Computed values

Compound & Space group & System & Functional & Remark & top zone-centre optical mode [cm-1] & measured \\
\hline
NbSnS2Se2 & P-3m1 & +2.4% biaxial strain in the (0001) plane, other dimensions held & r2SCAN+D3(BJ) & without LO-TO splitting & 350 & - \\
NaAu & Fm-3m & - & optPBE-vdW & without LO-TO splitting & 140 & - \\
MgHgS2 & Pmn21 & - & LDA & without LO-TO splitting & 352 & - \\
ordered CdS$_{0.4}$Se$_{0.6}$ & No. 160 & ε$_{biax}$ = +0.5% in the (0001) plane & PBEsol & without LO-TO splitting & 285 & - \\
Cu$_{2}$GeTe$_{4}$Zn & No. 82 & - & r2SCAN & without LO-TO splitting & 214 & - \\
ordered Sr$_{2}$SeBr$_{0.5}$Cl$_{1.5}$ & No. 8 & - & PET-MAD-S 1.6 (machine-learned potential) & without LO-TO splitting & 198 & - \\
ordered MgSi$_{0.75}$Ge$_{0.25}$N$_{2}$ & No. 1 & uniaxial [010] strain of +1.2% & PBEsol & without LO-TO splitting & 915 & - \\
Ag$_{2}$Cl$_{6}$Zr & No. 148 & (0001) biaxial strain, ε$_{∥}$ = +2%, ε$_{⊥}$ = 0 & rVV10 & without LO-TO splitting & 307 & - \\
K$_{6}$OTe$_{2}$ & No. 164 & - & r2SCAN & without LO-TO splitting & 295 & - \\
F$_{6}$HgPt & No. 148 & - & PBEsol & without LO-TO splitting & 575 & - \\
Ga$_{2}$SbSe$_{4}$ & No. 87 & using the Ga$_{2}$SbS$_{4}$ cell parameters & r2SCAN & without LO-TO splitting & 298 & - \\
BaHgF4 & P4/mmm & - & SevenNet-0 (machine-learned potential) & without LO-TO splitting & 346 & - \\
AsLaO$_{3}$ & No. 160 & - & r2SCAN & without LO-TO splitting & 740 & - \\
ordered MgSnSe$_{1.5}$Te$_{0.5}$ & No. 8 & ε$_{biax}$ = -1% in the (100) plane & r2SCAN & without LO-TO splitting & 241 & - \\
CaCuO$_{2}$ & No. 123 & uniaxial [100] strain of -2% & SevenNet-0 (machine-learned potential) & without LO-TO splitting & 611 & CaCuO2 (infinite-layer, P4/mmm): highest zone-centre phonon 573 cm⁻¹ (film, 300 K, infrared reflectivity) \\
In$_{4}$NP$_{2}$Sb & No. 115 & - & LDA & without LO-TO splitting & 393 & - \\
InGa2BP4 & R3m & - & GFN1-xTB (tight binding) & without LO-TO splitting & 650 & - \\
Al$_{3}$Cu$_{2}$ & No. 164 & +2% uniaxial deformation along [11-20], cell otherwise fixed & r2SCAN & without LO-TO splitting & 355 & - \\
YPdP & P63/mmc & +2% biaxial strain in the (0001) plane & PET-OMat-S (machine-learned potential) & without LO-TO splitting & 274 & - \\
AuInSc$_{2}$ & No. 123 & pressurized to 2 GPa & HSE06 & doubtful; without LO-TO splitting & 247 & - \\
LaIn2SbTe6 & Pm & - & rVV10 & without LO-TO splitting & 175 & - \\
Zr4BN3 & Pm-3m & - & PBEsol & without LO-TO splitting & 586 & - \\
BiMoN$_{3}$ & No. 63 & ε$_{biax}$ = -1% in the (001) plane & PET-OMat-S (machine-learned potential) & without LO-TO splitting & 842 & - \\
Ag2BC2 & I4/mmm & - & PET-OMat-S (machine-learned potential) & without LO-TO splitting & 1479 & - \\
ordered GaP$_{0.5}$Sb$_{0.5}$ & No. 160 & - & PET-OMAD-S+D3(BJ) (machine-learned potential) & without LO-TO splitting & 358 & - \\
HgPb$_{3}$S$_{2}$Te$_{2}$ & No. 156 & using the Cd$_{3}$HgS$_{2}$Te$_{2}$ cell parameters & r2SCAN & without LO-TO splitting & 258 & - \\
F$_{4}$Pd & No. 43 & (001) biaxial strain, ε$_{∥}$ = +2.4%, ε$_{⊥}$ = 0 & r2SCAN+D3(BJ)-ATM & without LO-TO splitting & 666 & - \\
Ag$_{2}$CuMo$_{2}$ & No. 107 & - & EAM (force field) & doubtful: it relaxed to a cell whose proportions differ from the given one's by over 8%; without LO-TO splitting & 204 & - \\
ordered Cs$_{0.5}$Rb$_{0.5}$LiS & No. 99 & - & PET-OMat-S (machine-learned potential) & without LO-TO splitting & 364 & - \\
AsIn$_{3}$Sb$_{2}$ & No. 186 & - & PBEsol & without LO-TO splitting & 203 & - \\
ordered Ga$_{0.6}$Al$_{0.4}$As$_{0.8}$Sb$_{0.2}$ & No. 160 & using the Ga$_{3}$Al$_{2}$P$_{4}$Sb cell parameters & r2SCAN & without LO-TO splitting & 408 & - \\
ordered In$_{0.5}$Al$_{0.5}$As$_{0.25}$P$_{0.75}$ & No. 115 & - & r2SCAN & without LO-TO splitting & 422 & - \\